Simulation summary

compound & symmetry & case & theory & remark & top zone-centre optical mode [1/cm] & lab value \\
\hline
HfSi$_4$C$_5$ & R3m & - & PET-OMat-S (machine-learned potential) & without LO-TO splitting & 868 & - \\
SnTiSi$_2$O$_8$ & Pmmm & - & MACE-MPA-0 (machine-learned potential) & without LO-TO splitting & 866 & - \\
α-Zr & P6$_3$/mmc & - & LDA & without LO-TO splitting & 170 & - \\
LiF & Fm-3m & - & PBE+D3 & without LO-TO splitting & 313 & highest zone-centre phonon = 305.2 cm⁻¹ \\
Sc3InN4 & Cmmm & +2.4% biaxial strain in the (001) plane & GGA-PBEsol & without LO-TO splitting & 591 & - \\
Sr4Sb2O & I4/mmm & on the lattice of Sr4As2O & MACE-MPA-0 (machine-learned potential) & without LO-TO splitting & 308 & - \\
CdHgZnS3 & P3m1 & - & Stillinger-Weber (force field) & without LO-TO splitting & 444 & - \\
Zr$_2$N$_2$O & I4/mmm & P = 4.5 GPa & GGA-PBEsol & without LO-TO splitting & 794 & - \\
LiYOTe & P3m1 & - & GGA-PBE & without LO-TO splitting & 483 & - \\
Ti3TaSi3Ge & Pm & - & PET-OMat-S (machine-learned potential) & without LO-TO splitting & 430 & - \\
ordered PbZr$_{0.5}$Hf$_{0.5}$O$_3$ & P4mm & - & GGA-PBEsol & without LO-TO splitting & 787 & - \\
WTaCN & R3m & - & GGA-PBEsol & without LO-TO splitting & 759 & - \\